Computed values

BC8 silicon | DFT (PBE) | V/N: 18.4 Å^3/atom; vs measured: volume 18.26 Å³/atom (diffraction)
Heusler SnAg2Li | DFT (PBEsol) | V/N: 17.4 Å^3/atom; vs measured: volume 17.90 Å³/atom (293 K, diffraction)
Pt2Si (I4/mmm) | DFT (PBEsol) | V/N: 15.3 Å^3/atom; vs measured: volume 15.49 Å³/atom (diffraction)
Bi4AsTe4I (C2/m) | DFT (PBE) | V/N: 35.8 Å^3/atom
BiSbSeTe2 (C2/m) | r²SCAN+D3(BJ) | V/N: 32.0 Å^3/atom
PtS2 (Pa-3) | MACE-MPA-0 (machine-learned potential) | V/N: 17.2 Å^3/atom; vs measured: PtS2 (P-3m1): volume 18.26 Å³/atom (diffraction)
WSTe (R3m) | r²SCAN+D3(BJ)-ATM | V/N: 21.6 Å^3/atom
yttrium tantalate (YTaO4) (C2/m) | DFT (PBE) | V/N: 15.4 Å^3/atom; vs measured: YTaO4 (P2/c): volume 12.21 Å³/atom (diffraction)
Mg6TeSeO12 (R-3) | DFT (PBEsol) | V/N: 10.7 Å^3/atom
orthorhombic SRO | MACE-MPA-0 (machine-learned potential) | V/N: 12.5 Å^3/atom; vs measured: volume 12.08 Å³/atom (diffraction)
Cu2Co3 (Immm) | DFT-LDA | V/N: 10.4 Å^3/atom
Sc3GaO6 (R-3) | MACE-MPA-0 (machine-learned potential) | V/N: 12.0 Å^3/atom
HgCd3SeTe3 (R3m) | DFT (PBEsol) | V/N: 32.9 Å^3/atom
chromium silicon telluride (CrSiTe3) (R-3) | rVV10 | V/N: 28.4 Å^3/atom
Al4Cu3 (C2/m) | DFT (PBE) | V/N: 14.2 Å^3/atom
ZnCl2 (I-42d) | AM05 | V/N: 27.8 Å^3/atom; vs measured: ZnCl2 (P21/c): volume 25.33 Å³/atom (diffraction)
TaLi2SbN4 (C2/m) | PET-OMAD-S (machine-learned potential) | V/N: 10.7 Å^3/atom
Zr2SrBaO6 (P4/mmm) | DFT (PBEsol) | V/N: 14.4 Å^3/atom
AlInPAs (Pmn2_1) | SevenNet-0 (machine-learned potential) | V/N: 24.6 Å^3/atom
η-Zn2Mg | DFT (PBEsol) | V/N: 15.8 Å^3/atom; vs measured: volume 16.23 Å³/atom (diffraction)
Zr2HfN3 (I4/mmm) | PET-OMAD-S (machine-learned potential) | V/N: 11.6 Å^3/atom
In2Ga2AsN3 (Fmm2) | DFT (PBEsol) | V/N: 15.8 Å^3/atom
SrBaK5Sb3 (I-4m2) | PET-MAD-S 1.6 (machine-learned potential) | V/N: 43.2 Å^3/atom
Al3Ir (Pm-3m) | DFT (PBEsol) | V/N: 14.2 Å^3/atom